crystal, symmetry, theory, bulk modulus B [GPa], experiment
α-germanium telluride, "R3m, No. 160", "PBE, Reuss's bound, as under hydrostatic pressure", 29, "bulk modulus = 38.7 GPa (rhombohedral, ceramic, 300 K, derived from ultrasonic sound velocities)"
MgCu2, Fd-3m, revTPSS, 106, "bulk modulus = 87.99 GPa (298 K, adiabatic)"
LaAuSb2, "P4/nmm, No. 129", RPBE, 60, -